* chalcopyrite silver indium telluride: HSE06 hybrid DFT computed largest gap near EF 0.945 eV, computed highest occupied to lowest unoccupied eigenvalue gap 0.945 eV [observed: band gap = 0.95 eV (chalcopyrite, thermal gap at 0 K)]
* Al2Ge2O7 [P21/m, no. 11]: SOGGA11-X computed largest gap near EF 7.182 eV, computed highest occupied to lowest unoccupied eigenvalue gap 7.182 eV
* Be2Zn3Se5 [R3m]: PBEsol+D3(BJ) computed largest gap near EF 1.739 eV, computed highest occupied to lowest unoccupied eigenvalue gap 1.739 eV
* Al7P2AsSb4 [R3m, no. 160]: HSE06 hybrid DFT computed largest gap near EF 1.062 eV, computed highest occupied to lowest unoccupied eigenvalue gap 1.062 eV
* ordered Cd0.5Zn0.5Se [I-42d, no. 122], antimony dopant on a selenium site (Sb_Se), 1 in 16: HSE06 hybrid DFT (remark: doubtful) computed largest gap near EF 0.801 eV, total magnetization of the cell 1 μ_B [observed: undoped Cd0.5Zn0.5Se (alloy, F-43m): band gap = 2.1 eV (experimental value quoted from Adachi's 2009 compilation)]
* Mg2Pb3S5 [C2/m], neutral S-on-Pb antisite (site 2 of 2), 40-atom cell: HSE06 hybrid DFT computed largest gap near EF 1.152 eV, computed highest occupied to lowest unoccupied eigenvalue gap 1.152 eV
* CuBS2 [I-42d], Bi substituting for Cu, 1 in 8: r2SCAN meta-GGA (remark: doubtful: the moment doesn't fit the electron count, so bands are partly filled on this k-mesh) computed largest gap near EF 0.827 eV, computed highest occupied to lowest unoccupied eigenvalue gap 0.000 eV [observed: CuBS2 (I-42d): optical gap = 3.61 eV (at an unstated temperature, by diffuse reflectance, on a powder)]
* monocalcium aluminate [P21/m, no. 11]: DFT (PBEsol) computed largest gap near EF 5.095 eV, computed highest occupied to lowest unoccupied eigenvalue gap 5.095 eV